{"compound": "trigonal HfTiMo2CN3", "space_group": "P3m1", "system": "under uniaxial strain of +1.2% in the [1-100] direction", "method": "GGA-PBE", "unit cell dimension a [angstrom]": 2.970, "c-axis length [angstrom]": 11.33, "density [g/cm^3]": 9.142, "mean distance to the closest neighbouring atom [angstrom]": 2.188, "minimum distance from Ti to its nearest neighbors [angstrom]": 2.164, "first-shell Ti bond distance (max.) [angstrom]": 2.185}
{"compound": "ScTiN2", "space_group": "P-3m1", "method": "PET-OMat-S (machine-learned potential)", "shear modulus (VRH average) [GPa]": 163.8, "Young's modulus (Voigt–Reuss–Hill average) [GPa]": 396.2, "highest zone-center phonon frequency of the computed cell [cm^-1]": 631.5, "relative energy E_rel (reference: P3m1 ordering) [meV/atom]": 11.34, "Hill-averaged Poisson ratio": 0.210, "polycrystalline longitudinal elastic wave velocity v_l [km/s]": 9.653}
{"compound": "rhombohedral YNbCS", "space_group": "R3m", "system": "at the lattice parameters of ScNbCS", "method": "GGA-PBEsol", "DOS near E_F (about ±0.2 eV) [states/eV per atom]": 0.278, "average Fermi velocity [10⁵ m/s]": 4.164}
{"compound": "triclinic Li2H6SeSO10", "space_group": "P1", "system": "biaxial ε_∥ = +1.6%, (010) plane", "method": "HSEsol", "calculated smallest direct gap [eV]": 6.043}
{"compound": "hexagonal TiMoN2", "space_group": "P-6m2", "system": "at the lattice parameters of HfMoN2", "method": "optB88-vdW", "DOS near E_F (about ±0.2 eV) [states/eV per atom]": 0.700, "average Fermi velocity [10⁵ m/s]": 2.150}
{"compound": "Y2PtPdBi2", "space_group": "R3m", "method": "GGA-PBEsol", "mean atomic volume [Å³ per atom]": 24.3}
{"compound": "HfVRe", "space_group": "Imma", "method": "PET-MAD-S 1.6 (machine-learned potential)", "B_0 [GPa]": 177}
{"compound": "orthorhombic Tm2CoAl2Ge4", "space_group": "Cmce", "method": "GGA-PBE", "E_form [eV/atom]": -0.46}
{"compound": "AlB2-type CaSi2", "space_group": "P6/mmm", "method": "revPBE", "E_form [eV/atom]": -0.28, "experimental value": "CaSi2 (6-layer polytype, R-3m): formation enthalpy -113.4 kJ/mol (powder, 298 K, Knudsen effusion mass spectrometry and microbalance)"}
{"compound": "rhombohedral Al4HfZrC5", "space_group": "R3m", "system": "biaxial ε_∥ = -1.2%, (0001) plane", "method": "PET-OMat-S (machine-learned potential)", "E_strained − E_unstrained [meV/atom]": 5.001, "average in-plane stress (σ_xx + σ_yy)/2 (tensile > 0) [GPa]": -5.691}
{"compound": "m-HfO2", "method": "GGA-PBE", "harmonic mean of the directional hole effective masses [m0]": 2.456}
{"compound": "orthorhombic AsSbSeTe2", "space_group": "Imm2", "method": "r²SCAN", "mean atomic volume [Å³ per atom]": 28.5}
{"compound": "Nb2S3Se", "space_group": "P-3m1", "system": "P-3m1 order with 5% unlike pairs", "method": "vdW-DF-C09", "remark": "doubtful: it includes the strain energy of another functional's geometry", "energy relative to the P3m1 ordering with 20% unlike pairs [meV/atom]": 0.635}
{"compound": "orthorhombic TiNb7N8", "space_group": "Pmmm", "method": "PET-OMAD-S (machine-learned potential)", "B_0 [GPa]": 321}
{"compound": "hexagonal BaNi2In9", "space_group": "P6/mmm", "method": "GGA-PBE", "magnetization M [Bohr magnetons per atom]": 0.00}
{"compound": "monoclinic H4MgZnO4", "space_group": "C2/m", "method": "PBE+D3(BJ)", "lowest optical-branch frequency at the BZ center (negative for an imaginary mode) [cm^-1]": 142.3}
{"compound": "MnFe3", "space_group": "P4/mmm", "system": "+2% biaxial strain in the (110) plane", "method": "GGA-PBE", "unit cell dimension a [angstrom]": 4.016, "c-axis length [angstrom]": 2.858, "density [g/cm^3]": 8.021, "mean distance to the closest neighbouring atom [angstrom]": 2.465, "minimum distance from Fe to its nearest neighbors [angstrom]": 2.465, "first-shell Fe bond distance (max.) [angstrom]": 2.465}
{"compound": "trigonal Zn3SSe2", "space_group": "P3m1", "system": "under uniaxial strain of +1% in the [1-100] direction", "method": "Stillinger-Weber (force field)", "E_strained − E_unstrained [meV/atom]": 0.556, "σ (uniaxial, tension positive) [GPa]": 0.769}
{"compound": "rhombohedral Ge2STe", "space_group": "R-3m", "method": "LDA", "shear modulus (VRH average) [GPa]": 50.42, "Young's modulus (Voigt–Reuss–Hill average) [GPa]": 120.4, "C11 [GPa]": 129.9, "C12 [GPa]": 29.05, "C13 [GPa]": 41.71, "C33 [GPa]": 106.3}
{"compound": "KMnVO4", "space_group": "Pnma", "method": "PBE+U", "highest spin moment of any atom [μ_B]": 4.610}
{"compound": "AuAgGa4", "space_group": "Pmn21", "system": "-0.8% biaxial strain in the (010) plane", "method": "GGA-PBEsol", "DOS near E_F (about ±0.4 eV) [states/eV per atom]": 0.324, "E_strained − E_unstrained [meV/atom]": 0.899, "average in-plane stress (σ_xx + σ_yy)/2 (tensile > 0) [GPa]": -0.880}
{"compound": "Mo4S3Se4Te", "space_group": "Cm", "method": "r2SCAN+D3(BJ)", "unit cell dimension a [angstrom]": 26.54, "b-axis lattice constant [angstrom]": 3.279, "c-axis length [angstrom]": 5.672, "density [g/cm^3]": 6.361, "mean distance to the closest neighbouring atom [angstrom]": 2.471, "∠(a, c) of the conventional cell [°]": 102.3}
{"compound": "orthorhombic KEuPd5Zn5", "space_group": "Cmm2", "method": "PET-OMat-S (machine-learned potential)", "lowest optical-branch frequency at the BZ center (negative for an imaginary mode) [cm^-1]": 47.99}
{"compound": "monoclinic Al8PAs7", "space_group": "Pm", "method": "PET-OMAD-S (machine-learned potential)", "lowest optical-branch frequency at the BZ center (negative for an imaginary mode) [cm^-1]": 56.30}